Calculated properties

PBEsol run on cubic RbCdF3 in Pm-3m (remark: without LO-TO splitting) finished: top zone-centre optical mode = 418 cm-1
PBEsol run on NaSr2TaS6 in Fm-3m finished: calculated density = 4.037 g/cc, ⟨dNN⟩ = 2.614 Å, lattice parameter a = 9.797 Å, Ta-site bond length averaged over the 6 nearest neighbours = 2.385 Å
PBE run on ScAlO₃ in R3c finished: bulk modulus = 179 GPa; vs experiment: ScAlO3 (orthorhombic perovskite, Pnma): bulk modulus 218 GPa (298 K)
PBE run on Li₂PbTiO₄ in I4̄m2, at 4 GPa finished: volume change = -3.373 %
PBE run on Hf₄Ti₂SiGeO₁₆ in P4̄m2 finished: electron effective mass = 1.71 m0
PBE run on Sr2Ni3Al9 in Cmcm finished: formation energy per atom = -0.40 eV/atom
PET-OMat-S (machine-learned potential) run on Ir₂Ni₂SiGe₃ in Pm finished: atomic volume = 14.4 Å^3/atom
PBEsol run on Si3Sn in P3m1, at 1.5 GPa finished: calculated bandgap = 0.00 eV
PET-MAD-S 1.6 (machine-learned potential) run on MgInS₂I in P2/m (remark: without LO-TO splitting) finished: top zone-centre optical mode = 354 cm-1
PBE run on CuAu-ordered Ga₀.₅Al₀.₅N finished: calculated Eg (direct) = 2.645 eV
r²SCAN run on ZnSiSb₂ in P4/mmm, using the ZnSiBi₂ cell parameters finished: density of electronic states g(E) within roughly 0.2 eV on either side of the Fermi level = 0.479 states/eV per atom
Stillinger-Weber (force field) run on Cd3S2Se in P3m1, +1.5% biaxial strain in the (0001) plane finished: atomic volume = 26.3 Å^3/atom
PBEsol run on CuPF₄ in Cmmm, at 8 GPa finished: net magnetization = 0.03 μB per atom
r²SCAN run on Ru₃Ir in P3̄m1, biaxially strained by -2% in the (112̄0) plane finished: density of electronic states g(E) within roughly 0.2 eV on either side of the Fermi level = 0.768 states/eV per atom, strain energy Es = 26.65 meV/atom, mean in-plane stress σ∥ (positive = tensile) = -15.65 GPa
PET-OMat-S (machine-learned potential) run on MnZnSn₂O₆ in R3 finished: atomic volume = 12.3 Å^3/atom
PET-OMat-S (machine-learned potential) run on Fe₇Co₆Ni in P2/m finished: formation energy per atom = -0.04 eV/atom
PET-OMAD-S (machine-learned potential) run on BaPbZr₂O₆ in P4/mmm, [110] axis strained by -4.5%, remaining dimensions unchanged finished: strain energy Es = 26.28 meV/atom, uniaxial stress (tension positive) = -13.58 GPa
PBE+D3(BJ) run on Nb₂W₂Se₇Te in Cm (remark: doubtful) finished: density of electronic states g(E) within roughly 0.4 eV on either side of the Fermi level = 0.466 states/eV per atom
PBE run on PdAuSn₈ in C222 finished: density of electronic states g(E) within roughly 0.2 eV on either side of the Fermi level = 0.418 states/eV per atom
PET-OMAD-S (machine-learned potential) run on β-Si₃N₄ in P6₃/m finished: atomic volume = 10.5 Å^3/atom; vs experiment: volume 10.39 Å³/atom (200 K, diffraction)
PBEsol run on HgMgSeTe in R3m, applied [112̄0]–[0001] shear of +4.5% finished: calculated bandgap = 0.22 eV
AM05 run on BeCd₃O₄ in I4̄2m finished: calculated bandgap = 0.32 eV
PET-OMat-S (machine-learned potential) run on TiCrN in Cmmm finished: bulk modulus = 205 GPa
SCAN run on BaCaAsI in Pmm2 finished: atomic volume = 47.6 Å^3/atom
r²SCAN run on LiPd₂Sb in Fm3̄m finished: density of electronic states g(E) within roughly 0.2 eV on either side of the Fermi level = 0.382 states/eV per atom, mean magnitude of the group velocity on the Fermi surface = 8.581 10⁵ m/s
PBE run on δ1-MoN (remark: without LO-TO splitting) finished: top zone-centre optical mode = 481 cm-1
PBE run on fcc Al finished: calculated density = 2.713 g/cc, ⟨dNN⟩ = 2.858 Å, lattice parameter a = 4.042 Å, Al-site bond length averaged over the 12 nearest neighbours = 2.858 Å; vs experiment: density 2.7 g/cm³ (cast), a = 4.049 Å (fcc, powder XRD)
PBEsol run on Ta4B3 in R3m finished: density of electronic states g(E) within roughly 0.2 eV on either side of the Fermi level = 0.498 states/eV per atom
r²SCAN run on Ag3BO3 in R32 finished: atomic volume = 13.3 Å^3/atom; vs experiment: volume 13.59 Å³/atom (diffraction)
LDA run on Sc₂Ge₂S₅ in P3̄m1 finished: electron effective mass = 0.36 m0
PBEsol run on KLiBi₂O₆ in R32 finished: formation energy per atom = -1.17 eV/atom
PBEsol run on KYO₂ in R3̄m finished: lowest zone-centre optic mode frequency (negative when imaginary) = 106.7 cm-1